Simulation summary

Formula  Space group  System  Functional  Remark  Result  measured
Bi2Se3  -  Sb-on-Se substitution (Sb_Se) (3-fold site) in a sheet, 4.76% Sb doping  WC  doubtful  vacuum work function 5.70 eV  -
ScTlS2  P63/mmc  (11-20) surface, 3.7 Å film  PBEsol  -  surface formation energy 0.47 J/m^2  -
CrPCl  #156  freestanding sheet, thickness of 2 layers  LDA  -  net magnetization 0.67 μ_B/atom  -
AlScO3  #155  Ga-on-Al substitution (Ga_Al), sublattice concentration 1/8  PBE0  -  calculated largest spacing between adjacent energy levels near the Fermi level 6.945 eV; calculated E_gap (HOMO-LUMO) 6.945 eV  -
BiGa2Se4  #126  neutral interstitial Ga (Ga_i), 28 atoms per supercell, pure elements as reference  r2SCAN  -  formation enthalpy 1.33 eV  -
SnGe4STe4  #160  -  PET-MAD-S 1.6 (machine-learned potential)  -  mean atomic volume 27.6 Å³/atom  -
AuInO2  R-3m  N substituting for O, 25% N  r2SCAN  -  density of electronic states g(E) within roughly 0.4 eV on either side of the Fermi level 0.458 states/eV per atom  -
(110)-oriented Nb3Ta surface  #225  4.6 Å slab  PBEsol  -  calculated bandgap energy 0.00 eV  -
MoWS3Se  #8  freestanding sheet, 1 ML  HSE06@PBE  doubtful  IP 6.01 eV  -
(11-20)-oriented Zn3SSeTe surface  #156  8.2 Å slab  HSE06  -  calculated bandgap energy 2.73 eV  -
RhCo  P-6m2  -  SevenNet-l3i5 (machine-learned potential)  -  mean atomic volume 12.6 Å³/atom  -
3R-MoSe2  -  -  PBE+D3(BJ)  -  mean atomic volume 19.7 Å³/atom  -
Al2GaInY2N6  #1  -  PBE  -  E_f -0.96 eV atom⁻¹  -
(100)-oriented t-HfO2 surface  -  7.2 Å slab  PBE  -  E_vac − E_CBM 2.11 eV  HfO2 (phase not stated): electron affinity 2.7 eV
In4P3Sb  #215  -  PET-MAD-S 1.6 (machine-learned potential)  -  mean atomic volume 27.8 Å³/atom  -
AlGaIn2Sb4  #1  neutral Al vacancy (V_Al), 32 atoms per supercell, pure elements as reference  PBE  -  formation enthalpy 2.30 eV  -
GaIn2Sc2N5  #8  -  PBEsol  -  mean atomic volume 11.4 Å³/atom  -
LaAlGe  I41md  -  LDA  -  mean atomic volume 22.2 Å³/atom  volume 23.23 Å³/atom (diffraction)
Li4NiPdAs4  C2/m  -  PW91  -  density of electronic states g(E) within roughly 0.2 eV on either side of the Fermi level 0.195 states/eV per atom  -
BN  #187  freestanding sheet, 1 ML  rSCAN  -  E_vac − E_CBM 0.89 eV  BN (cubic, F-43m): electron affinity -0.3 eV
In2Pt  -  (111)-oriented film, about 15 Å thick, with aluminum in place of the outermost indium  PBE  -  vacuum work function 4.35 eV  -
MnP-type PdGe  #62  Al-on-Ge substitution (Al_Ge), sublattice concentration 1/16  PBEsol  -  ΔE_sub -0.65 eV  -
WMoTe4  #12  freestanding sheet, thickness of 2 layers  LDA  -  E_vac − E_CBM 4.11 eV  -
Sn2SiGe3  #156  Sb-on-Ge substitution (Sb_Ge) (next to 1 Si and 3 Sn), sublattice concentration 1/12  PBE  doubtful: it includes the strain energy of another functional's geometry  ΔE_sub 0.50 eV  -